Calculated properties

We ran DFT (PBE) on zinc-blende InAs (space group F-43m) (remark: doubtful) and found that its isotropic aggregate V_P is 3.725 km/s, its v_t (polycrystal) is 1.883 km/s and its θ_D from the mean sound velocity is 203.1 K. In experiments on it, the longitudinal speed of sound is 4.28 km/s, the transverse speed of sound is 2.35 km/s and the Debye temperature is 248 K.

When Cd6S3Te2Se (space group P31m) is calculated with DFT (PBE), the isotropic aggregate V_P is 3.519 km/s, the v_t (polycrystal) is 1.698 km/s and the θ_D from the mean sound velocity is 183.2 K.

When cubic strontium zirconium trioxide is calculated with DFT (PBE), the isotropic aggregate V_P is 7.263 km/s, the v_t (polycrystal) is 4.179 km/s and the θ_D from the mean sound velocity is 567.2 K.

When Mg2Zn2S3Te (space group Amm2) is calculated with DFT (PBE), the isotropic aggregate V_P is 4.856 km/s, the v_t (polycrystal) is 2.510 km/s and the θ_D from the mean sound velocity is 290.1 K.

When In3GaSb4 (space group P-43m) is calculated with PET-OMAD-S (machine-learned potential), the isotropic aggregate V_P is 3.532 km/s, the v_t (polycrystal) is 1.939 km/s and the θ_D from the mean sound velocity is 200.7 K.

We ran PET-OMat-S (machine-learned potential) on cubic nickel diarsenide and found that its isotropic aggregate V_P is 5.059 km/s, its v_t (polycrystal) is 2.621 km/s and its θ_D from the mean sound velocity is 345.4 K.

When Al4SbPAs2 (space group Pm) is calculated with PET-OMAD-S (machine-learned potential), the isotropic aggregate V_P is 5.514 km/s, the v_t (polycrystal) is 3.046 km/s and the θ_D from the mean sound velocity is 352.1 K.

We ran MACE-MPA-0 (machine-learned potential) on zinc blende cadmium monosulfide and found that its isotropic aggregate V_P is 3.926 km/s, its v_t (polycrystal) is 1.764 km/s and its θ_D from the mean sound velocity is 199.1 K. In experiments on CdS (wurtzite, P63mc), the longitudinal speed of sound is 4.24 km/s, the transverse speed of sound is 1.84 km/s and the Debye temperature is 215 K (calorimetric, low-temperature limit).

When bcc elemental tantalum is calculated with PET-MAD-S 1.6 (machine-learned potential), the isotropic aggregate V_P is 3.331 km/s, the v_t (polycrystal) is 1.469 km/s and the θ_D from the mean sound velocity is 187.9 K. When it is measured, the longitudinal speed of sound is 4100 m/s (bcc), the transverse speed of sound is 2090 m/s, or 2.09 km/s (isotropic, derived from tabulated elastic moduli) and the Debye temperature is 240 K (low-temperature value).

We ran DFT (PBE) on MnCoCuAl (space group P4mm) (remark: not the ground state) and found that its isotropic aggregate V_P is 5.809 km/s, its v_t (polycrystal) is 3.105 km/s and its θ_D from the mean sound velocity is 444.5 K.

When GaB3P4 (space group P-43m) is calculated with DFT (PBEsol), the isotropic aggregate V_P is 9.120 km/s, the v_t (polycrystal) is 5.687 km/s and the θ_D from the mean sound velocity is 783.5 K.

We ran PET-OMat-S (machine-learned potential) on SnSi5Ge5C (space group Cm) and found that its isotropic aggregate V_P is 5.874 km/s, its v_t (polycrystal) is 3.509 km/s and its θ_D from the mean sound velocity is 420.8 K.

When GaAs (gallium monoarsenide) is calculated with DFT (PBE), the isotropic aggregate V_P is 4.764 km/s, the v_t (polycrystal) is 2.822 km/s and the θ_D from the mean sound velocity is 323.8 K. As measured, GaAs (F-43m) has a longitudinal speed of sound of 5.2 km/s (293 K), a transverse speed of sound of 3.35 km/s (single crystal, 300 K, piezoelectrically active shear mode) and a Debye temperature of 344 K (zincblende, 300 K).

We ran PET-MAD-S 1.6+D3(BJ) (machine-learned potential) on AlIn3P2AsSb (space group Pmm2) and found that its isotropic aggregate V_P is 4.519 km/s, its v_t (polycrystal) is 2.450 km/s and its θ_D from the mean sound velocity is 272.9 K.

When InGa2AlSb3As (space group Cm) is calculated with SevenNet-l3i5 (machine-learned potential), the isotropic aggregate V_P is 3.615 km/s, the v_t (polycrystal) is 1.897 km/s and the θ_D from the mean sound velocity is 203.8 K.

When Mn3MgC (space group Pm-3m) is calculated with DFT (r2SCAN) (remark: doubtful), the isotropic aggregate V_P is 6.322 km/s, the v_t (polycrystal) is 4.113 km/s and the θ_D from the mean sound velocity is 565.7 K.

We ran DFT (PBEsol) on zinc blende mercury(II) telluride (remark: doubtful) and found that its isotropic aggregate V_P is 2.724 km/s, its v_t (polycrystal) is 1.250 km/s and its θ_D from the mean sound velocity is 128.6 K. In the lab, it shows a longitudinal speed of sound of 2.76 km/s (298 K) and a Debye temperature of 138 K.

When MgO (space group Fm-3m) is calculated with rigid-ion Morse (force field), the isotropic aggregate V_P is 9.292 km/s, the v_t (polycrystal) is 5.363 km/s and the θ_D from the mean sound velocity is 836.1 K. As measured, it has a longitudinal speed of sound of 9.692 km/s (periclase, 298 K, isotropic average from single crystal, ultrasonic interferometry), a transverse speed of sound of 6.014 km/s (rock salt, 300 K, Hill average of single-crystal constants, ultrasonic pulse) and a Debye temperature of 950 K (from elastic constants, approximate value).

When In2Ga4P3As3 (space group Cm) is calculated with GFN1-xTB (tight binding), the isotropic aggregate V_P is 4.739 km/s, the v_t (polycrystal) is 2.539 km/s and the θ_D from the mean sound velocity is 293.6 K.

When rock salt zirconium(III) nitride is calculated with PET-OMat-S (machine-learned potential), the isotropic aggregate V_P is 7.557 km/s, the v_t (polycrystal) is 4.237 km/s and the θ_D from the mean sound velocity is 610.9 K. As measured, ZrN (Fm-3m) has a Debye temperature of 515 K (B1, calorimetric, computed per mole of metal atoms only, low-temperature specific heat).

When tiemannite (mercury(II) selenide) is calculated with PET-OMat-S (machine-learned potential), the isotropic aggregate V_P is 2.801 km/s, the v_t (polycrystal) is 1.399 km/s and the θ_D from the mean sound velocity is 149.1 K. In the lab, it shows a Debye temperature of 151 K (zincblende, from elastic constants, low-temperature limit).

We ran MACE-MPA-0 (machine-learned potential) on Ge3SnSi2N8 (space group Pm) and found that its isotropic aggregate V_P is 7.281 km/s, its v_t (polycrystal) is 3.750 km/s and its θ_D from the mean sound velocity is 537.2 K.

We ran DFT (PBE) on CdTe (cadmium(II) telluride) and found that its isotropic aggregate V_P is 3.125 km/s, its v_t (polycrystal) is 1.575 km/s and its θ_D from the mean sound velocity is 159.5 K. As measured, CdTe (F-43m) has a longitudinal speed of sound of 3.35 km/s (zincblende), a transverse speed of sound of 1.7 km/s (zincblende, 300 K) and a Debye temperature of 162 K.

When AlSb (aluminium antimonide) is calculated with PET-OMAD-S+D3(BJ) (machine-learned potential), the isotropic aggregate V_P is 4.700 km/s, the v_t (polycrystal) is 2.626 km/s and the θ_D from the mean sound velocity is 286.0 K. When it is measured, the longitudinal speed of sound is 4.91 km/s, the transverse speed of sound is 2.84 km/s and the Debye temperature is 292 K (referred to 0 K).

When cubic cesium cadmium trichloride is calculated with DFT-LDA, the isotropic aggregate V_P is 3.956 km/s, the v_t (polycrystal) is 2.071 km/s and the θ_D from the mean sound velocity is 230.9 K.

We ran PBEsol+D3(BJ) on rock-salt NaBr (space group Fm-3m) and found that its isotropic aggregate V_P is 3.669 km/s, its v_t (polycrystal) is 2.066 km/s and its θ_D from the mean sound velocity is 235.4 K. Experiment gives it a longitudinal speed of sound of 3.28 km/s (at 298 K), a transverse speed of sound of 1.912 km/s (rock salt, 300 K, Hill average of single-crystal elastic constants, ultrasonic pulse) and a Debye temperature of 225 K (rocksalt, calorimetric, low-temperature limit).

When MgZnSi2As4 (space group I-4) is calculated with DFT (PBEsol), the isotropic aggregate V_P is 5.252 km/s, the v_t (polycrystal) is 2.869 km/s and the θ_D from the mean sound velocity is 337.9 K.

We ran PET-OMat-S (machine-learned potential) on Al3InAsSb3 (space group R3m) and found that its isotropic aggregate V_P is 4.380 km/s, its v_t (polycrystal) is 2.463 km/s and its θ_D from the mean sound velocity is 262.9 K.

When B1 titanium(IV) carbide is calculated with GFN1-xTB (tight binding), the isotropic aggregate V_P is 9.525 km/s, the v_t (polycrystal) is 5.263 km/s and the θ_D from the mean sound velocity is 815.9 K. As measured, TiC (Fm-3m) has a longitudinal speed of sound of 10.03 km/s (298 K), a transverse speed of sound of 6.1 km/s (ceramic, 96% dense, pulse-echo ultrasonic) and a Debye temperature of 845 K (calorimetric).

When cubic spinel zinc indate is calculated with DFT (PBEsol), the isotropic aggregate V_P is 5.840 km/s, the v_t (polycrystal) is 2.934 km/s and the θ_D from the mean sound velocity is 417.6 K.

When In5GaAsN5 (space group Cm) is calculated with MACE-MPA-0 (machine-learned potential), the isotropic aggregate V_P is 4.895 km/s, the v_t (polycrystal) is 2.480 km/s and the θ_D from the mean sound velocity is 321.4 K.

We ran AM05 on rock-salt PbSe (space group Fm-3m) and found that its isotropic aggregate V_P is 3.297 km/s, its v_t (polycrystal) is 1.879 km/s and its θ_D from the mean sound velocity is 201.6 K. In the lab, it shows a longitudinal speed of sound of 3200 m/s (300 K, ultrasonic pulse-echo), a transverse speed of sound of 1750 m/s (300 K, ultrasonic pulse-echo) and a Debye temperature of 138 K (200 K, calorimetric).